First-principles data

We ran LDA+U on monoclinic Zn4MgCaAs4 [P2/m] (-1.2% isotropic strain within the (001) plane) (remark: doubtful: the gap is so narrow that the bands may be crossed or inverted) and found that its calculated lowest direct bandgap is 0.505 eV.
We ran SCAN on a two-dimensional (2D) nanosheet of ordered PbS0.5Se0.5 and found that its calculated lowest direct bandgap is 1.492 eV.
We ran HSE06+D4 on orthorhombic magnesium silicon nitride [Pna2_1] (+1% isotropic strain within the (010) plane) and found that its calculated lowest direct bandgap is 5.801 eV. When MgSiN2 (Pna21) is measured, the smallest direct gap is 6.35 eV (film, optical transmittance).
We ran GW (G0W0@PBE) on cubic GeTe [Fm-3m] (remark: doubtful: the gap is so narrow that the bands may be crossed or inverted) and found that its calculated lowest direct bandgap is 0.118 eV.
We ran HSEsol on LaYO3 [P3m1] and found that its calculated lowest direct bandgap is 5.900 eV.
We ran mBJ on rhombohedral GaScMgO4 [R3m] and found that its calculated lowest direct bandgap is 5.432 eV.
When orthorhombic lanthanum scandium oxide [Pnma] is calculated with r2SCAN, the calculated lowest direct bandgap is 4.569 eV. As measured, it has a band gap of 6.0 eV (onset of optical conductivity).
When orthorhombic AlB3N4 [Imm2] is calculated with r²SCAN+D3(BJ)-ATM, the calculated lowest direct bandgap is 3.300 eV.